First-principles data

revPBE predicts that a (112̄0)-oriented slab of Si₃C (~8 Å thick) has a theoretical band gap of 0.00 eV.
WC gives tetragonal MgO (P4₂/mnm, No. 136) a theoretical band gap of 3.27 eV. Experimentally, MgO (Fm-3m) has a band gap of 7.8 eV.
LDA predicts that tetragonal BiSrS₂F (P4/nmm, No. 129) (remark: doubtful: the k-points may have missed a band edge, or a crossing of bands) has a theoretical band gap of 0.73 eV. Experimentally, it has a band gap of 1.07 eV (tetragonal layered, powder, optical absorption).
PBE gives HgZnS2 (P3m1) a theoretical band gap of 0.48 eV.
PBE+D3 gives the rhombohedral Ga₅P₂As₂Sb (112̄0) surface (R3m, No. 160) (8.1 Å thick) a theoretical band gap of 1.01 eV.
PBE gives the rhombohedral Zn₄CdS₄Se (112̄0) surface (R3m, No. 160) (7.9 Å thick) a theoretical band gap of 2.02 eV.
HSE06@PBE gives the 3C-SiC (110) surface (F4̄3m, No. 216) (9.3 Å film with H-terminated surfaces) a theoretical band gap of 2.97 eV. In experiments on bulk SiC (3C, F-43m), the band gap is 2.2 eV (298 K).
HSE06@PBE predicts that a sheet of BiSbTe3 (P2/m) (2 layers) has a theoretical band gap of 0.70 eV.